Simulation summary

When rock-salt gadolinium nitride is calculated with AM05, the lattice constant a is 4.926 Å. As measured, it has a = 4.988 Å (B1).

When chromium(II) orthosilicate [#70] is calculated with PBE+D3 (remark: D3 may have made this false), the lattice constant a is 5.719 Å, the lattice constant b is 9.542 Å and the lattice constant c is 11.043 Å. When it is measured, a = 5.701, b = 9.585, c = 11.165 Å (diffraction, on the paper's own axes).

When beta-ruthenium tetraphosphide is calculated with r2SCAN+rVV10, the volume is 15.5 Å³ per atom. In the lab, it shows a volume of 15.44 Å³/atom (diffraction).

When LaAu [#62] is calculated with DFT (PBE), the volume is 27.9 Å³ per atom.

When Li4GeS4 [Pnma] (on the r2SCAN structure) is calculated with CAM-B3LYP, the calculated least direct gap is 6.50 eV. In experiments on it, the band gap is 4.13 eV (orthorhombic).

When YSi2 [P6/mmm] is calculated with B3LYP, the formation energy is -0.34 eV per atom.

We ran SCAN on titanium(III) oxychloride [#59] and found that its spin moment of Ti is 0.65 μB.

We ran B3LYP on α-sodium hexafluoroaluminate and found that its lattice constant a is 5.426 Å, its lattice constant b is 5.631 Å, its lattice constant c is 9.506 Å and its cell angle β is 124.61 degrees. Experimentally, it has a = 5.392, b = 5.601, c = 7.756 Å (monoclinic alpha phase, powder, 5 K, P21/n setting, neutron diffraction, on the paper's own axes).